Simulation summary

Compound	Space group	Case	experimental value	Functional	Remark	Result
silyl bromide (SiH3Br)	Cmc2_1	under 1 GPa pressure	-	LDA	-	lowest optical phonon at the zone centre (negative if imaginary) 53.29 cm⁻¹
Ti2CdN	Cmcm	-	-	optB88-vdW	-	volume 14.4 Å³/atom
V4NbC4	I4/m	-	-	SG4	-	volume 10.1 Å³/atom
InMnP	P4/nmm	cell parameters taken from MgMnP	-	PBEsol+SOC	-	density of states within about 0.2 eV of the Fermi level 0.931 states/eV per atom; largest spin moment on one atom 0.869 μB; largest orbital moment on one atom, in size 0.012 μB
beryllia (BeO)	F-43m	biaxial ε_∥ = +1%, (110) plane	-	Tersoff (force field)	-	energy relative to the unstrained cell 2.371 meV/atom; mean in-plane stress, positive in tension 5.036 GPa
AlGeO3	P-31m	-	-	LDA	-	mean electron effective mass 0.44 m_e
tantalum hemicarbide (Ta2C)	P-31m	-	-	PET-OMat-S (machine-learned potential)	without LO-TO splitting	highest zone-center phonon frequency 640 cm-1
MgAgScTe3	Cm	-	-	PBEsol	-	lowest optical phonon at the zone centre (negative if imaginary) 26.45 cm⁻¹; mean electronic relative permittivity 7.665; long-wavelength refractive index (mean over directions) 2.768
Ag2ZnGeS2Te2	Fmm2	-	-	r2SCAN	-	lowest optical phonon at the zone centre (negative if imaginary) 24.30 cm⁻¹
ordered Ba0.25Sr0.5Ca0.25Se	P2/m	-3% uniaxial deformation along [100]	-	rev-vdW-DF2	-	volume 31.0 Å³/atom
Sr2Sn3O8	C2/m	-	-	PBEsol	doubtful	hole mass (harmonic mean over directions) 4.963 m_e
TiAlMoNi	Cmm2	-	-	AM05	-	density of states within about 0.4 eV of the Fermi level 0.864 states/eV per atom
CdCN2	I-4m2	-	-	HISS	-	calculated band gap 3.98 eV
B2 cobalt aluminide	Pm-3m	biaxial ε_∥ = +3%, (111) plane	-	MS2	-	density of states within about 0.2 eV of the Fermi level 0.430 states/eV per atom; mean Fermi velocity 2.522 10⁵ m/s; energy relative to the unstrained cell 25.96 meV/atom; mean in-plane stress, positive in tension 12.40 GPa
zinc-blende indium(III) nitride	-	-1% uniaxial deformation along [110]	-	SOGGA11	-	energy relative to the unstrained cell 0.609 meV/atom; uniaxial stress, positive in tension -1.211 GPa
antimony(III) selenide (Sb2Se3)	R-3c	-	Sb2Se3 (orthorhombic Pbnm, Pnma): highest zone-centre phonon = 213.3 cm⁻¹ (single crystal, Raman spectroscopy)	r2SCAN	without LO-TO splitting	highest zone-center phonon frequency 207 cm-1
Co4PtAl5	P4/mmm	+3.38% shear strain between [110] and [001]	-	HSE06	-	lowest optical phonon at the zone centre (negative if imaginary) 48.52 cm⁻¹
InPbS3	P-31m	-	-	HSE06+D3(BJ)	-	formation energy -0.41 eV/atom
2H-gallium(III) arsenide	-	-	GaAs (F-43m): volume = 22.59 Å³/atom (diffraction)	PBEsol	-	volume 22.7 Å³/atom
In2AlP2As	P3m1	-	-	LDA	-	calculated smallest direct gap 0.759 eV
CrMoRu	Imma	-	-	r2SCAN	-	volume 13.8 Å³/atom
In4Al2PSb5	P3m1	-	-	WC	doubtful: it includes the strain energy of another functional's geometry	formation energy -0.09 eV/atom
MgAsTe	Pmn2_1	-	-	HSE06	-	calculated band gap 0.00 eV
CuO	P42/mmc	-	-	SCAN+rVV10	-	density of states within about 0.2 eV of the Fermi level 0.547 states/eV per atom; mean Fermi velocity 2.998 10⁵ m/s
TaNi2Al	Fm-3m	-	-	WC	without LO-TO splitting	highest zone-center phonon frequency 311 cm-1
TlAlSSe	Pm	-	-	LDA	doubtful: it includes the strain energy of another functional's geometry	formation energy -0.46 eV/atom
Ba3Ca4O7	Immm	on the lattice of Ba3Sr4O7	-	TM	-	calculated smallest direct gap 2.350 eV
Cd2Hg2Zn3Te7	R3m	-	-	HSE06	-	formation energy -0.50 eV/atom
Be4CdTe5	I-4m2	+1.6% strain along [001], no Poisson relaxation	-	PBEsol	-	energy relative to the unstrained cell 1.745 meV/atom; uniaxial stress, positive in tension 1.437 GPa
Ca3SeC3	Cmmm	-	-	SevenNet-l3i5 (machine-learned potential)	-	volume 21.1 Å³/atom
NaPt2S3	R-3m	-	-	r2SCAN+SOC	-	calculated smallest direct gap 1.188 eV
Mg2Ga2Se5	P-3m1	-	-	LDA	-	mean electron effective mass 0.09 m_e